Q: What does r2SCAN+D3(BJ) give for MoWNbSe₆ (Cm) (pressurized to 2 GPa)?
A: The density of states N(E) averaged over approximately E_F ± 0.2 eV is 0.384 states/eV per atom.

Task: estimate the DFT-HSE06 result for PtCu5Al4 (P3m1) (remark: doubtful).
Answer: density of states N(E) averaged over approximately E_F ± 0.2 eV 0.243 states/eV per atom

Task: estimate the DFT-r2SCAN result for AlCuNi₂ (P4/mmm).
Answer: density of states N(E) averaged over approximately E_F ± 0.2 eV 0.259 states/eV per atom, Fermi-surface average of v_F 4.558 10⁵ m/s, VRH shear modulus G 88.63 GPa, Young's modulus E in the Hill approximation 229.9 GPa, elastic stiffness coefficient c11 276.4 GPa and elastic stiffness coefficient c12 120.7 GPa

Q: What does BEEF-vdW give for FeSi-type CrSi ((111) plane strained biaxially by -1.5%)?
A: The density of states N(E) averaged over approximately E_F ± 0.2 eV is 1.068 states/eV per atom, the E(ε) − E(0) is 7.502 meV atom⁻¹ and the ⟨σ_∥⟩ (tension positive) is -6.699 GPa.

Task: estimate the AM05 result for TcPt3O6 (Cmmm) (+3% biaxial strain in the (010) plane) (remark: doubtful: the result may owe much to the strain of another method's geometry).
Answer: density of states N(E) averaged over approximately E_F ± 0.2 eV 0.438 states/eV per atom

Q: What does DFT-r2SCAN give for Nb2FeCoNi2GaAl (Pmm2)?
A: The density of states N(E) averaged over approximately E_F ± 0.2 eV is 0.475 states/eV per atom, the spin polarization near the Fermi level is -44.01 % and the max. atomic spin moment m_s is 1.679 μ_B.

Task: estimate the DFT (LDA) result for gamma′-Ni3Al (Pm-3m) (+1.6% uniaxial strain along [111]).
Answer: density of states N(E) averaged over approximately E_F ± 0.2 eV 1.058 states/eV per atom, Fermi-surface average of v_F 2.200 10⁵ m/s, spin polarization near the Fermi level -19.45 %, max. atomic spin moment m_s 0.165 μ_B, E(ε) − E(0) 2.913 meV atom⁻¹ and σ (uniaxial, tension positive) 5.619 GPa
In experiments on unstrained Ni3Al (cubic Cu3Au type (L1_2), Pm-3m), the ordered moment is 0.075 μB (for Ni, magnetisation).

Q: What does DFT-PBEsol give for W4C3 (R-3m)?
A: The density of states N(E) averaged over approximately E_F ± 0.2 eV is 0.465 states/eV per atom, the VRH shear modulus G is 151.6 GPa, the Young's modulus E in the Hill approximation is 397.0 GPa, the elastic stiffness coefficient c11 is 535.6 GPa, the elastic stiffness coefficient c12 is 180.9 GPa and the elastic stiffness coefficient c13 is 290.9 GPa.

Q: What does DFT-r2SCAN give for Mn₂S₃ (R3̄c) (pressurized to 1.5 GPa)?
A: The density of states N(E) averaged over approximately E_F ± 0.2 eV is 0.449 states/eV per atom and the max. atomic spin moment m_s is 2.843 μ_B.

Q: What does DFT-HSE06 give for Au3In (Pmmn)?
A: The density of states N(E) averaged over approximately E_F ± 0.2 eV is 0.249 states/eV per atom.

Task: estimate the r2SCAN-L result for MnCrF6 (R-3) (on the lattice of CdCrF6).
Answer: density of states N(E) averaged over approximately E_F ± 0.2 eV 0.609 states/eV per atom, spin polarization near the Fermi level 100 % and max. atomic spin moment m_s 3.731 μ_B

Task: estimate the DFT (LDA) result for Ni₂PdHfSi₄ (Pm).
Answer: density of states N(E) averaged over approximately E_F ± 0.2 eV 0.432 states/eV per atom

Q: What does MS0 give for AuGaTe₂ (R3̄m)?
A: The density of states N(E) averaged over approximately E_F ± 0.2 eV is 0.482 states/eV per atom and the Fermi-surface average of v_F is 9.174 10⁵ m/s.

Q: What does TM give for AlW₆Nb (P4/mmm) ((001) plane strained biaxially by +0.8%)?
A: The density of states N(E) averaged over approximately E_F ± 0.2 eV is 0.757 states/eV per atom.

Q: What does rVV10 give for Pt₂TiS₂Se₄ (P3m1) (pressurized to 0.5 GPa)?
A: The density of states N(E) averaged over approximately E_F ± 0.2 eV is 0.319 states/eV per atom, the VRH shear modulus G is 28.12 GPa, the Young's modulus E in the Hill approximation is 71.39 GPa, the elastic stiffness coefficient c11 is 142.4 GPa, the elastic stiffness coefficient c12 is 47.27 GPa and the elastic stiffness coefficient c13 is 29.94 GPa.

Q: What does MS1 give for Al₂CoIr (P4/mmm) ((001) plane strained biaxially by +3%)?
A: The density of states N(E) averaged over approximately E_F ± 0.2 eV is 0.242 states/eV per atom, the Fermi-surface average of v_F is 5.573 10⁵ m/s, the spin polarization near the Fermi level is 26.84 %, the max. atomic spin moment m_s is 0.656 μ_B, the E(ε) − E(0) is 27.59 meV atom⁻¹ and the ⟨σ_∥⟩ (tension positive) is 11.30 GPa.